First-principles data

We ran DFT-PBEsol on C2Mo2NTa [P-3m1, #164] and found that its calculated E_gap is 0.00 eV. We ran DFT-HSE06 on rock salt rubidium iodide [Fm-3m, #225] and found that its calculated E_gap is 5.02 eV. In experiments on RbI (Fm-3m), the band gap is 6.24 eV (from Wannier series limit, n=1 and 2 lines, optical exciton series). We ran PBE0 on BaCu2Se2 [I4/mmm, #139] (using the BaCu2S2 cell parameters) and found that its calculated E_gap is 1.57 eV. As measured, BaCu2Se2 (Pnma) has an optical gap of 1.8 eV (roughly, at room temperature, by optical transmission and diffuse reflectance, on a polycrystal). We ran DFT (LDA) on Ti [Fm-3m] (+1.6% biaxial strain in the (111) plane) and found that its calculated E_gap is 0.00 eV. As measured, unstrained Ti (hexagonal) has a band gap of 0 eV (a metal, no gap). When zinc-blende InP [F-43m] (+2% biaxial strain in the (110) plane, other dimensions held) is calculated with vdW-DF-cx, the calculated E_gap is 0.24 eV. Measurements on unstrained InP (F-43m) find a band gap of 1.35 eV (300 K). We ran optB86b-vdW on L12 LuPt3 [Pm-3m] and found that its calculated E_gap is 0.00 eV. When CuS2Ti [P-3m1, #164] is calculated with WC, the calculated E_gap is 0.00 eV. When HgMgS2 [P-4m2, #115] (biaxially strained by +2% in the (001) plane, cell otherwise fixed) is calculated with DFT-HSE06, the calculated E_gap is 1.99 eV. We ran DFT (LDA) on α-germanium(II) telluride (-0.75% (0001) biaxial strain) and found that its calculated E_gap is 0.49 eV. Experimentally, unstrained GeTe (R3m) has an optical gap of 0.8 eV (crystalline, approximate absorption edge, probably Burstein-shifted above the true gap). When Cl3CsZn [Pm-3m, #221] is calculated with DFT-PBEsol, the calculated E_gap is 1.39 eV. When BaAgSF [P4/nmm] is calculated with HSE06+D3(BJ), the calculated E_gap is 2.69 eV. We ran DFT-PBE on C2NbTi [I4_1/amd, #141] and found that its calculated E_gap is 0.00 eV. We ran GW (G0W0 from PBE) on cubic dimagnesium silicide and found that its calculated E_gap is 0.62 eV. As measured, Mg2Si (Fm-3m) has a band gap of 0.77 eV (antifluorite, 0 K, indirect). We ran GW (G0W0 from PBE) on AlBN2 [P-4m2, #115] and found that its calculated E_gap is 4.52 eV. We ran DFT-PBE on cristobalite-like boron orthophosphate (+3% (100) biaxial strain) and found that its calculated E_gap is 7.25 eV. We ran DFT-PBEsol on C2LuNi [Amm2, #38] and found that its calculated E_gap is 0.00 eV.